Calculated properties

crystal  space group  system  method  remark  result  measured
Ta2ZrC3  P-3m1, No. 164  -  r2SCAN meta-GGA  doubtful: it includes the strain energy of another functional's geometry  energy of formation -0.87 eV per atom  -
RhCoAl2  C2/m  -  DFT (PBEsol)  not the ground state  Poisson's ratio (Hill average) 0.315; longitudinal speed of sound in a polycrystal 6.159 km/s; transverse speed of sound in a polycrystal 3.199 km/s; elastic Debye temperature 454.5 K  -
CsCl-type CsBr  -  -  PBE+D3(BJ)  -  calculated band gap 4.46 eV  band gap 7.3 eV (CsCl type, mostly low-temperature values)
GeSi2C2Sn  Imm2, No. 44  +1.5% biaxial strain in the (010) plane, other dimensions held  DFT (PBEsol)  -  density of states within about 0.2 eV of the Fermi level 0.269 states/eV per atom; energy relative to the unstrained cell 6.183 meV/atom; mean in-plane stress, positive in tension 4.478 GPa  -
ZrHf4O10  C2/m, No. 12  at 5 GPa  DFT (PBEsol)  -  longest distance from Hf to its first shell of neighbours 2.168 Å; change in volume -1.775 %  -
bcc Fe  -  -  revPBE  -  volume 11.6 Å³ per atom  volume 11.78 Å³/atom (diffraction)
AuCuClI  Pmm2, No. 25  -  MACE-MPA-0+D3(BJ) (machine-learned potential)  -  volume 26.0 Å³ per atom  -
CoMn6Mo  P-6m2, No. 187  -  vdW-DF-cx  -  volume 11.1 Å³ per atom  -